Calculated properties

Sr2Hg3Al [P-6m2] was studied in PBEsol, where its E_f equals -0.5 eV/atom.
Within MS2, substitutional Se on the P site (Se(P)) in Th3P4 (thorium(IV) phosphide) [I-43d] (substitution level 1/16) (remark: doubtful: it includes the strain energy of another functional's geometry) is found to have a ΔE_sub of -0.6 eV.
the (11-20) HgP2 surface [P63/mmc] (6.6 Å slab) was studied in HSE06, where its calculated bandgap energy equals 0.0 eV.
Within HSE06, a neutral vacancy on the Nb sublattice (V(Nb)) (site 1 of 3) in TaNb2C3 [C2/m] (vs. pure elements, 36 atoms/cell) (remark: doubtful: it includes the strain energy of another functional's geometry) is found to have a defect formation enthalpy ΔHf of 4.7 eV.
Within HSE06, Hg substituting for Ga (4-fold site) in Ca2AgGa3Al4 [C222] (1 in 9) is found to have a ΔE_sub of 0.3 eV.
TlSbF6 [C2/m] was studied in PBEsol, where its E_f equals -2.2 eV/atom.
Substitutional Cd on the Hg site (Cd(Hg)) in RhHg2 [P4/mmm] (substitution level 1/16) was studied in MACE-MPA-0 (machine-learned potential), where its ΔE_sub equals -0.3 eV.
Within HISS, substitutional Ir on the Cu site (Ir(Cu)) in hexagonal delafossite YCuO2 (with 12.5% iridium) is found to have a calculated width of the largest electronic gap close to EF of 3.119 eV, a calculated energy gap between occupied and unoccupied states of 3.119 eV and a cell spin magnetic moment of 2 μB. Experiment gives undoped YCuO2 (phase not stated) an optical gap of 3.5 eV.
Within PBEsol, the (110) SrCaGe surface [F-43m] (13.0 Å slab) is found to have an electron affinity χ of 3.1 eV.
CaV2O5 [Pmmn] was studied in rVV10 (remark: not the ground state), where its calculated width of the largest electronic gap close to EF equals 1.641 eV and its calculated energy gap between occupied and unoccupied states equals 0.428 eV.
MgZnSeTe [R3m] was studied in HSE06, where its calculated bandgap energy equals 2.5 eV.
Within r2SCAN, the (001) clinopyroxene CaZnGe2O6 surface [C2/c] (5.2 Å slab) is found to have a calculated direct band gap of 2.975 eV.
Within DD-r2SCANH, substitutional S on the Br site (S(Br)) in CsO3Br [R3m] (substitution level 1/9) is found to have a calculated width of the largest electronic gap close to EF of 5.711 eV, a calculated energy gap between occupied and unoccupied states of 5.711 eV, a cell spin magnetic moment of 1 μB and a maximum spin magnetic moment on a single atom of 0.147 μB.
Within HSE06, AgAlS2 (silver aluminum sulfide) [Pna21] is found to have a V/N of 21 A^3/atom. Measurements on AgAlS2 (P3m1) find a volume of 18.14 Å³/atom (diffraction).
LaRh2CoGa4 [R-3m] was studied in HSE06, where its electronic density of states near the Fermi level (within about 0.2 eV) equals 0.286 states/eV per atom.
Within PBEsol+D3(BJ), the (010) surface of Cs2Li3Br5 [C2/m] (4.3 Å film) (remark: doubtful: it includes the strain energy of another functional's geometry) is found to have an E_surf of 0.3 J/m^2.
Within HSE12s, Ga substituting for Sn (next to 6 S) in ZrSnS2Te2 [P3m1] (1 in 8) is found to have an electronic density of states near the Fermi level (within about 0.4 eV) of 0.197 states/eV per atom.
Within BEEF-vdW, Ba3MgGe2 [Ibam] (remark: doubtful: it includes the strain energy of another functional's geometry) is found to have an E_f of -0.5 eV/atom.
The (11-20) surface of YHf2N3 [P-3m1] (9.7 Å film) was studied in r2SCAN+SOC, where its electronic density of states near the Fermi level (within about 0.2 eV) equals 0.353 states/eV per atom.
Within r2SCAN+SOC, the (110) surface of Ga2GeBi [I-42d] (4.2 Å film) is found to have an electronic density of states near the Fermi level (within about 0.2 eV) of 0.219 states/eV per atom.
Within PBEsol, substitutional Ge on the Ga site (Ge(Ga)) (next to 3 As and 1 P) in Ga3Al3P2As4 [Pmm2] (substitution level 1/6) is found to have a ΔE_sub of 1.4 eV.
Within HSE06, Sn substituting for Al in MoSi2-type Au2Al [I4/mmm] (1 in 16) is found to have a ΔE_sub of 1.3 eV.
TaMoSiC3 [Cm] was studied in AM05, where its electronic density of states near the Fermi level (within about 0.4 eV) equals 0.488 states/eV per atom.
the (0001) Mg6Rh2Pd surface [P-3m1] (16.9 Å slab) was studied in HSE06 (remark: doubtful: it includes the strain energy of another functional's geometry), where its E_surf equals 1.1 J/m^2.
MgZrPd2 [P4/mmm] was studied in r2SCAN, where its electronic density of states near the Fermi level (within about 0.2 eV) equals 0.671 states/eV per atom and its Fermi velocity averaged over the Fermi surface equals 4.964 10⁵ m/s.
Ti2ZrMoSe7Te [Pm] was studied in r2SCAN (remark: doubtful: it includes the strain energy of another functional's geometry), where its E_f equals -1.0 eV/atom.
Al substituting for Zn (4-fold site) in Sr3Cu3Zn8 [Immm] (6.25% Al) was studied in HISS, where its electronic density of states near the Fermi level (within about 0.4 eV) equals 0.347 states/eV per atom.
Within rev-vdW-DF2, substitutional Sn on the Zr site (Sn(Zr)) in ZrS (zirconium monosulfide) [I41md] (substitution level 1/18) (remark: doubtful: it includes the strain energy of another functional's geometry) is found to have a ΔE_sub of 4.1 eV.
Within r2SCAN+D3(BJ), a sheet of ScSbSeTe2 [C2/m] (2-layer stack) is found to have a harmonic mean of the directional hole effective masses of 3.954 m_e.
Sr2MgPd4Si3 [P-4m2] was studied in PBEsol, where its electronic density of states near the Fermi level (within about 0.4 eV) equals 0.521 states/eV per atom.
Substitutional Se on the S site (Se(S)) (4-fold site) in YCuS2 [Pnma] (substitution level 1/16) was studied in MACE-MPA-0 (machine-learned potential), where its ΔE_sub equals 0.4 eV.
The (100) surface of CoAu8 [I4/mmm] (8.7 Å film) was studied in PBEsol (remark: not the ground state; doubtful), where its electronic density of states near the Fermi level (within about 0.2 eV) equals 0.813 states/eV per atom, its spin polarisation in the vicinity of the Fermi level equals -59.40 % and its maximum spin magnetic moment on a single atom equals 1.860 μB.